DFT results

rhombohedral Al$_{2}$GaSc$_{2}$N$_{5}$ in R3m
functional: r²SCAN
mean atomic volume: 9.7 Å³ per atom

orthorhombic PdPtFe$_{2}$ in Cmmm
functional: PET-OMat-S (machine-learned potential)
mean atomic volume: 13.3 Å³ per atom

monoclinic BiLaRb$_{2}$Se$_{4}$ in P2/m
functional: vdW-DF3-opt1
mean atomic volume: 32.2 Å³ per atom

cubic HfSnF$_{6}$ in Fm$\bar{3}$m
functional: HSE06
mean atomic volume: 21.4 Å³ per atom

tetragonal Zr$_{2}$As in I4/mmm, -2% uniaxial strain along [001]
functional: PBEsol
mean atomic volume: 18.9 Å³ per atom

tetragonal Mo$_{4}$Ti$_{4}$C$_{3}$N in I4mm
functional: BEEF-vdW
mean atomic volume: 12.4 Å³ per atom

tetragonal chromium(III) nitride in I4/mmm
functional: SevenNet-l3i5 (machine-learned potential)
mean atomic volume: 9.0 Å³ per atom
experiment: CrN (Fm-3m): volume 8.92 Å³/atom (diffraction)

rhombohedral Cu$_{2}$TeBr$_{6}$ in R$\bar{3}$, +1.2% uniaxial strain along [1-100]
functional: optPBE-vdW
mean atomic volume: 30.1 Å³ per atom